First-principles data

ZnTiIrGa [F4̄3m, No. 216] by MACE-MPA-0 (machine-learned potential) → cell volume per atom 15 Å³/atom
tetragonal scheelite BiVO4 [I41/a] by PBEsol → calculated minimum vertical band gap 2.163 eV
YLiAu₄ [R3m, No. 160] by HSEsol → calculated band-gap energy 0.0 eV
TiMoPt₂Al₄ [Pmmm, No. 47] by PBEsol → lowest optical phonon frequency at Γ (imaginary shown as negative) 78.96 cm-1
NaAgGa₂S₂Te₂ [C2, No. 5] by r2SCAN → lowest optical phonon frequency at Γ (imaginary shown as negative) 37.00 cm-1, average high-frequency dielectric constant 6.571, static refractive index n(0) averaged over directions 2.563
MoRh [P4/mmm] by r2SCAN (remark: without LO-TO splitting) → highest Γ-point phonon frequency 189 cm-1
orthorhombic PtSi [Pnma], -1.5% biaxial strain in the (100) plane by SevenNet-l3i5 (machine-learned potential) (remark: without LO-TO splitting) → highest Γ-point phonon frequency 362 cm-1
SrCaYAgSe4 [P2/m] by PBE0 → calculated minimum vertical band gap 2.936 eV
Pb3CdTe4 [Pmmm], +2% biaxial strain in the (001) plane by r2SCAN → largest Cd–ligand distance in the first coordination shell 3.303 angstrom, (001) out-of-plane strain -1.301 %
Hf4BN3 [Pm-3m] by mBEEF → density of states within about 0.2 eV of the Fermi energy 0.264 states/eV per atom
chalcopyrite MgSiP₂ by GLLB-SC → calculated minimum vertical band gap 2.473 eV; vs expt.: band gap = 2.2 eV
GaAl₂N₃ [I4/mmm, No. 139], under biaxial strain of +1.6% in the (001) plane, other dimensions fixed by PBEsol → E_strain 7.618 meV/atom, mean in-plane stress σ_∥ (positive = tensile) 8.579 GPa
PtNiSi [P42/mmc] by LDA → formation energy from the elements -0.6 eV atom⁻¹
Cu2SnTe3 [Imm2], +3% biaxial strain in the (010) plane, other dimensions held by AM05 → density of states within about 0.2 eV of the Fermi energy 0.178 states/eV per atom
L21 TaCo₂Ga by HSE06 → total magnetic moment per atom 0.5 μB/atom
Cs₂SbOF₅ [I4mm, No. 107] by HSE06 → calculated minimum vertical band gap 5.054 eV